Computed values

1. Fe2CoMn3 (P2/m): BLYP theoretical band gap Eg 0.00 eV
2. Zr6IrBiSb (P-62c): DFT-r2SCAN average DOS within approximately ±0.4 eV of the Fermi level 0.741 states/eV per atom, energy relative to the P-6 ordering 3.496 meV/atom
3. Fe2Ag3Ge (P6_3/mmc): DFT-PBEsol formation energy from the elements 0.54 eV/atom
4. GaIn4As2Sb3 (I-4m2), +1% uniaxial strain along [100]: DFT-r2SCAN E_strained − E_unstrained 0.604 meV/atom, stress along the uniaxial loading direction (positive for tension) 0.646 GPa
5. TaRuCoAl9 (R3): DFT-PBEsol crystal density 5.471 g/cc, average distance from each atom to its closest neighbor 2.596 Å, cell length a 4.896 Å, c lattice constant 25.61 Å, ⟨d⟩ from the Ta site to its 12 NNs 2.800 Å
6. α-MnMoO4-type CrVO4 (C2/m), at 4.5 GPa: DFT-PBEsol V/N 11.2 A^3/atom; vs experiment: CrVO4 (C2/m) at ambient pressure: volume = 11.66 Å³/atom (293 K, diffraction)
7. Y3NiZn2Al3 (P-62m), +1% uniaxial strain along [0001]: DFT-r2SCAN mean transverse normal strain -0.411 %
8. Be4HgTe5 (I-4m2): PET-OMat-S+D3(BJ) (machine-learned potential) second-order elastic constant C44 39.33 GPa, Poisson's ratio (Voigt–Reuss–Hill average) 0.271, longitudinal acoustic velocity (polycrystalline average) 4.025 km s⁻¹, speed of sound (shear waves, polycrystal) 2.256 km s⁻¹, θD from the mean sound velocity 258.9 K
9. HfVSnS6 (P3m1), spins alternating (10-10) planes: rev-vdW-DF2 average DOS within approximately ±0.4 eV of the Fermi level 0.378 states/eV per atom, highest spin moment of any atom 0.922 μB, ΔE with respect to the FM-initialized state 79.82 meV per V atom
10. B-V2O5 (C2/c): WC me* 1.19 m₀
11. CsRbOsO4 (I-4), I-4 order with 78% unlike pairs: DFT-PBEsol V/N 26.3 A^3/atom
12. C6H4BCl3N2Te (C2/m): DFT (LDA) (remark: doubtful) hole effective mass (harmonic mean over directions) 1.647 m₀
13. VMo2TaSe8 (P3m1), +1.5% uniaxial strain along [11-20], other dimensions held: r²SCAN+rVV10 average DOS within approximately ±0.4 eV of the Fermi level 0.199 states/eV per atom, electron spin polarization in an energy window around EF -6.22 %, highest spin moment of any atom 1.161 μB, E_strained − E_unstrained 2.389 meV/atom, stress along the uniaxial loading direction (positive for tension) 2.366 GPa
14. FeNi9Cu2 (P4/mmm), -1.2% uniaxial strain along [001]: PET-OMat-S (machine-learned potential) E_strained − E_unstrained 0.647 meV/atom, stress along the uniaxial loading direction (positive for tension) -1.555 GPa
15. MgCd3SeTe3 (R3m): DFT-HSE06 theoretical band gap Eg 1.63 eV
16. HfZr2S4Se2 (P-3m1): MACE-MPA-0+D3(BJ) (machine-learned potential) min. optical phonon freq. at Γ (imag. as negative) 15.48 cm^-1
17. ordered Ta0.5Nb0.5 (P4/nmm): MS1 V/N 17.7 A^3/atom
18. CaIr2In2 (P21/m): MACE-MPA-0 (machine-learned potential) (remark: without LO-TO splitting) highest Γ-point phonon frequency 181 cm^-1
19. Sr2PbB3P3O15 (C2), +2% uniaxial strain along [100]: DFT-PBEsol (remark: doubtful) me* 2.63 m₀
20. RbAgPtF6 (P312): DFT-PBEsol second-order elastic constant C33 20.36 GPa, second-order elastic constant C44 10.65 GPa, Poisson's ratio (Voigt–Reuss–Hill average) 0.356, longitudinal acoustic velocity (polycrystalline average) 2.643 km s⁻¹, speed of sound (shear waves, polycrystal) 1.250 km s⁻¹, θD from the mean sound velocity 156.8 K
21. Pd2AuCuSn4 (P-3m1): SG4 theoretical band gap Eg 0.00 eV
22. Mg6NiGa2 (P-62m): MS1 formation energy from the elements -0.14 eV/atom
23. Cd4ZnSTe4 (R3m): DFT-PBEsol second-order elastic constant C13 30.76 GPa, second-order elastic constant C33 78.03 GPa, second-order elastic constant C44 13.59 GPa, Poisson's ratio (Voigt–Reuss–Hill average) 0.343, longitudinal acoustic velocity (polycrystalline average) 3.418 km s⁻¹, speed of sound (shear waves, polycrystal) 1.673 km s⁻¹
24. C14H24Si2 (C2/m): HSE06+D3 maximum first-shell bond length around carbon 1.218 Å